DFT results

tetragonal ZrTiPt2Si2 in P-4m2, -3% (001) biaxial strain by r2SCAN (remark: without LO-TO splitting) → highest phonon wavenumber at q = 0 (without LO–TO splitting) 351 cm-1
tetragonal LaMnFeGe2 in I-4m2, at the lattice parameters of LaMnFeSi2 by PET-OMat-S (machine-learned potential) (remark: without LO-TO splitting) → highest phonon wavenumber at q = 0 (without LO–TO splitting) 308 cm-1
K2Cu2SeTe in P-6m2 by r2SCAN (remark: without LO-TO splitting) → highest phonon wavenumber at q = 0 (without LO–TO splitting) 213 cm-1
Ag2ZnSiS2Se2 in C2 by PBEsol (remark: without LO-TO splitting) → highest phonon wavenumber at q = 0 (without LO–TO splitting) 482 cm-1
tetragonal BaAgGa3 in I4mm by HSE06 (remark: without LO-TO splitting) → highest phonon wavenumber at q = 0 (without LO–TO splitting) 161 cm-1
Sc2InAlN4 in P4mm by PBEsol (remark: without LO-TO splitting) → highest phonon wavenumber at q = 0 (without LO–TO splitting) 725 cm-1
monoclinic V2NbC2 in C2/c by PET-OMat-S (machine-learned potential) (remark: without LO-TO splitting) → highest phonon wavenumber at q = 0 (without LO–TO splitting) 710 cm-1
tetragonal RhPt in I4_1/amd by r2SCAN (remark: without LO-TO splitting) → highest phonon wavenumber at q = 0 (without LO–TO splitting) 214 cm-1
tetragonal Sr2HgMoO6 in I4/m by PBEsol (remark: without LO-TO splitting) → highest phonon wavenumber at q = 0 (without LO–TO splitting) 772 cm-1
orthorhombic CoSi in Pnma, under uniaxial strain of +0.5% in the [010] direction by SevenNet-0 (machine-learned potential) (remark: without LO-TO splitting) → highest phonon wavenumber at q = 0 (without LO–TO splitting) 396 cm-1; vs measured: unstrained CoSi (P213): highest zone-centre phonon = 420 cm⁻¹ (single crystal, infrared reflectivity)
orthorhombic Zr3NbCN3 in Amm2 by PET-MAD-S 1.6 (machine-learned potential) (remark: without LO-TO splitting) → highest phonon wavenumber at q = 0 (without LO–TO splitting) 601 cm-1
hexagonal SrGa2P2 in P6_3/mmc by PET-OMAD-S (machine-learned potential) (remark: without LO-TO splitting) → highest phonon wavenumber at q = 0 (without LO–TO splitting) 308 cm-1